DFT results

When interstitial H in Al4SbAs3 [P-43m] is calculated with r2SCAN+rVV10 with HSE06 band edges, the ε(+/−) − E$_v$ is 0.63 eV and the E$_c$ − ε(+/−) is 0.72 eV. When Al$_2$GeTe (110) [I-42d, No. 122] (Al termination above GeTe, from the bulk band edges) is calculated with hybrid DFT (HSE06), the E$_{vac}$ − E$_{VBM}$ is 5.21 eV. When LaPdCu (10-10) [P-6m2, No. 187] (Cu termination above La) is calculated with DFT (r2SCAN), the work function φ is 4.08 eV. We ran hybrid DFT (HSE06) on substitutional chlorine on the oxygen site (ClO) in Ag$_2$SO$_3$ [P2$_1$/c, No. 14] (site 4e at 0.31 0.69 0.47) (remark: further charges may be stable) and found that its ε(+/0) − E$_v$ is 1.56 eV, its E$_c$ − ε(+/0) is 1.95 eV, its ε(0/−) − E$_v$ is 2.25 eV and its E$_c$ − ε(0/−) is 1.26 eV. When TlAgS (101) [Pnma, No. 62] (Ag termination above Tl$_2$S) is calculated with DFT (r2SCAN), the outward relaxation of surface Ag atoms relative to the slab center is -0.43 Å. We ran r2SCAN+rVV10 on Bi$_4$O$_4$I$_3$Cl [Amm2, No. 38] and found that its theoretical E$_{gap}$ is 1.88 eV. When Bi4O4I3Cl (alloy, P4/nmm) is measured, the band gap is 1.81 eV (optical absorption edge). When a random alloy of Ir0.5Pd0.5Ge [Pnma] is calculated with DFT (r2SCAN), the E$_f$ is -0.42 eV atom⁻¹. We ran DFT (r2SCAN) on B20 RuSi (111) (a half layer of Ru termination above 3 Si and, on the other side, a half layer of Ru termination above Si) and found that its average surface energy is 2.47 J/m^2 and its mean direction-averaged surface stress (tensile positive) is 2.3 N/m. When the (10-11) surface of 4H-BaRhO3 [P63/mmc] (ending in RhO2 over BaO3) is calculated with DFT (r2SCAN), the work function φ is 4.81 eV. We ran DFT (r2SCAN) on β′-AgZn (111) (a half layer of Ag termination above Zn) and found that its scalar surface stress ½ Tr f (positive if tensile) is 1.2 N/m. We ran DFT (r2SCAN) on the (10-11) surface of La16Al13 [P-62m] (ending in LaAl over La) and found that its work function φ is 3.25 eV. We ran DFT (r2SCAN) on a neutral O vacancy in Ba3CaRu2O9 [P-3m1] (site 6i at 0.18 0.82 0.69, O-rich) and found that its unrelaxed defect formation energy is 4.37 eV. When a tin-on-sodium antisite (SnNa) in K$_3$Na$_2$SnP$_3$ [Cmce, No. 64] (site 8d at 0.24 0 0, in the growth that favours it most) is calculated with r2SCAN+rVV10 with HSE06 band edges, the defect formation energy at mid-gap is 1.08 eV. When the silicon self-interstitial (Si$_{i}$) in y-Y$_2$Si$_2$O$_7$ is calculated with r2SCAN with HSE06 band edges, the unpaired-spin count for q = -4 is 0.00. We ran r2SCAN+rVV10 with HSE06 band edges on substitutional sodium on the calcium site (NaCa) in rocksalt CaSe [Fm-3m, No. 225] (in the growth that favours it most) (remark: further charges may be stable) and found that its E$_f$(q = +1, E$_F$ = E$_{VBM}$) is 1.82 eV, its E$_f$(q = 0, E$_F$ = E$_{VBM}$) is 0.87 eV and its E$_f$(q = -1, E$_F$ = E$_{VBM}$) is 1.13 eV. We ran r2SCAN+rVV10 with HSE06 band edges on substitutional nitrogen on the tellurium site (NTe) in defect chalcopyrite ZnGa$_2$Te$_4$ (in the growth that favours it most) (remark: further charges may be stable) and found that its E$_f$(q = 0, E$_F$ = E$_{VBM}$) is 2.85 eV and its E$_f$(q = -1, E$_F$ = E$_{VBM}$) is 3.02 eV. When the (110) surface of TmBe13 [Fm-3c] (ending in half a plane of TmBe over Be) is calculated with DFT (r2SCAN), the outward relaxation of surface Tm atoms relative to the slab center is -0.16 Å and the outward relaxation of surface Be atoms relative to the slab center is 0.04 Å. When La$_2$Si$_2$O$_7$ (31-1) [C2/m, No. 12] (Si termination above LaO, from the bulk band edges) is calculated with DFT (r2SCAN), the EA is 0.88 eV. When N on O's site next to Zn on Ga's site in β-Ga2O3 [C2/m] is calculated with PBE0, the pairing energy (positive means attraction) for N$_{O}^{••••}$ + Zn$_{Ga}$′ -> (N$_{O}$–Zn$_{Ga}$)$^{•••}$ is 1.81 eV, the pairing energy (positive means attraction) for N$_{O}^{••}$ + Zn$_{Ga}^{×}$ -> (N$_{O}$–Zn$_{Ga}$)$^{••}$ is 1.49 eV, the pairing energy (positive means attraction) for N$_{O}^{•}$ + Zn$_{Ga}$′ -> (N$_{O}$–Zn$_{Ga}$)$^{×}$ is 0.51 eV, the pairing energy (positive means attraction) for N$_{O}^{×}$ + Zn$_{Ga}$′ -> (N$_{O}$–Zn$_{Ga}$)′ is -0.07 eV and the pairing energy (positive means attraction) for N$_{O}$′ + Zn$_{Ga}$′ -> (N$_{O}$–Zn$_{Ga}$)′′ is -0.73 eV. When CuPdSbS$_3$ [P2$_1$2$_1$2$_1$, No. 19] is calculated with r2SCAN with HSE06 band edges (remark: only lower bounds), the p-type doping limit above the VBM is -0.48 eV and the E$_C$ − E$_F$ at the n-type dopability limit is 0.00 eV. When Ba$_2$GaSbS$_5$ (011) [Pnma, No. 62] (BaS termination above SbS$_2$) is calculated with r2SCAN+rVV10, the theoretical electronic band gap of the surface is 2.54 eV. We ran r2SCAN+rVV10 on Mg$_2$HgZnSe$_4$ (001) [I-42m, No. 121] (a half layer of HgZn termination above 2 Se, from the bulk band edges) and found that its EA is 4.64 eV. When Nb$_3$Si (110) [I-4, No. 82] (Nb termination above Nb and Nb) is calculated with DFT (r2SCAN), the scalar surface stress ½ Tr f (positive if tensile) is 0.6 N/m. When an arsenic monovacancy (VAs) in Ca$_3$AsCl$_3$ [Pm-3m, No. 221] is calculated with DD-RSH-CAM (remark: further charges may be stable), the ε(2+/+) − E$_v$ is 0.90 eV and the E$_c$ − ε(2+/+) is 2.77 eV.